| Compound | Space group | Functional | Result | experiment |
|---|---|---|---|---|
| VHPO4 | Cmc21 | r2SCAN+U | maximum on-site magnetic moment 2.23 μ_B; saturation magnetization 0.00 T; FM stabilisation energy against the most favourable competing order -61.5 meV per magnetic atom | - |
| Cs2TiCl4 | Cmcm | HSE06 | maximum on-site magnetic moment 1.42 μ_B; saturation magnetization 0.00 T; FM stabilisation energy against the most favourable competing order -198 meV per magnetic atom | - |
| SrMnCl4 | P2/c | r2SCAN+U | maximum on-site magnetic moment 4.46 μ_B; saturation magnetization 0.00 T; FM stabilisation energy against the most favourable competing order -2 meV per magnetic atom | - |
| AgWF8 | P21 | r2SCAN+U | maximum on-site magnetic moment 0.46 μ_B; saturation magnetization 0.00 T; FM stabilisation energy against the most favourable competing order -89 meV per magnetic atom | - |
| LiMn2CrO6 | R3 | r2SCAN+U | maximum on-site magnetic moment 2.73 μ_B; saturation magnetization 1.13 T; FM stabilisation energy against the most favourable competing order 3.2 meV per magnetic atom | - |
| V2BO4 | Fd-3m | PBE | maximum on-site magnetic moment 0.97 μ_B; saturation magnetization 0.00 T; absolute spin polarisation at the Fermi level 0.0 %; FM stabilisation energy against the most favourable competing order -32 meV per magnetic atom | - |
| Pu3Ru2Tl | P4/mmm | PBE | maximum on-site magnetic moment 5.47 μ_B; saturation magnetization 0.77 T; absolute spin polarisation at the Fermi level 58 %; FM stabilisation energy against the most favourable competing order -6 meV per magnetic atom | - |
| Fe3(H2PO4)(PO4)(OH)5·H2O | Cm | r2SCAN+U+rVV10 | maximum on-site magnetic moment 4.04 μ_B; saturation magnetization 0.00 T; FM stabilisation energy against the most favourable competing order -97.8 meV per magnetic atom | - |
| hexagonal CsNiF3 | P63/mmc | r2SCAN+U | maximum on-site magnetic moment 1.73 μ_B; FM stabilisation energy against the most favourable competing order 0.0 meV per magnetic atom | ordered moment 2.26 μB (for Ni, neutron diffraction) |
| vanadium trifluoride | Imma | r2SCAN+U+rVV10 | maximum on-site magnetic moment 1.54 μ_B; saturation magnetization 0.00 T; FM stabilisation energy against the most favourable competing order -9 meV per magnetic atom | - |
| FeGe2I6 | C2/m | r2SCAN+rVV10 | maximum on-site magnetic moment 3.36 μ_B; saturation magnetization 0.15 T; FM stabilisation energy against the most favourable competing order 1 meV per magnetic atom | - |
| EuPSe3 | P21/c | r²SCAN | maximum on-site magnetic moment 6.88 μ_B; saturation magnetization 0.62 T; FM stabilisation energy against the most favourable competing order 1 meV per magnetic atom | - |